First-principles data

When Sr₂CrGe₂O₈ (P4bm) is calculated with PBE+U, the maximum spin magnetic moment on a single atom is 2.290 μ_B.

We ran B3LYP on HfTi₂SiO₈ (Pmmm) (5 GPa) and found that its calculated Eg is 3.2 eV.

Measurements on Ti (Im-3m) find a volume of 17.68 Å³/atom (298 K, diffraction). We ran SevenNet-0 (machine-learned potential) on body-centered cubic Ti and found that its cell volume per atom is 17 Å^3/atom.

We ran DFT (LDA) on a free-standing 2D crystal of InBr and found that its calculated Eg is 2.3 eV.

When MgZn2N2 (P-3m1) is calculated with DFT (LDA) (remark: doubtful: the gap is so narrow that the bands may be inverted), the me* is 0.05 m0.

When Sn₃Si₅Ge₈ (Pmm2) is calculated with PET-MAD-S 1.6 (machine-learned potential), the θD^el is 328.9 K.

When Pd₆Ge₂Si (P6̄2m) is calculated with DFT (LDA), the calculated Eg is 0.0 eV.

We ran GFN1-xTB (tight binding) on GeSi₃ (Fmm2) (uniaxially strained by -0.5% along [001]) and found that its strain energy per atom is 0.134 meV per atom and its uniaxial stress (tension positive) is -0.359 GPa.

When Sr₂ScTaO₆ (C2/c) (biaxially strained by +1% in the (001) plane) is calculated with MACE-MPA-0 (machine-learned potential) (remark: without LO-TO splitting), the highest phonon wavenumber at q = 0 (without LO–TO splitting) is 780 cm^-1.

We ran PET-MAD-S 1.6 (machine-learned potential) on In₄BN₃As₂ (R3m) and found that its cell volume per atom is 18 Å^3/atom.

When In₃GaTe₂Se₂ (C2) (uniaxially strained by -1.6% along [001]) is calculated with SevenNet-0 (machine-learned potential), the cell volume per atom is 31 Å^3/atom.

We ran DFT (LDA) on RbOH (Cmcm) (applied [010]–[001] shear of +4.5%) and found that its me* is 0.39 m0.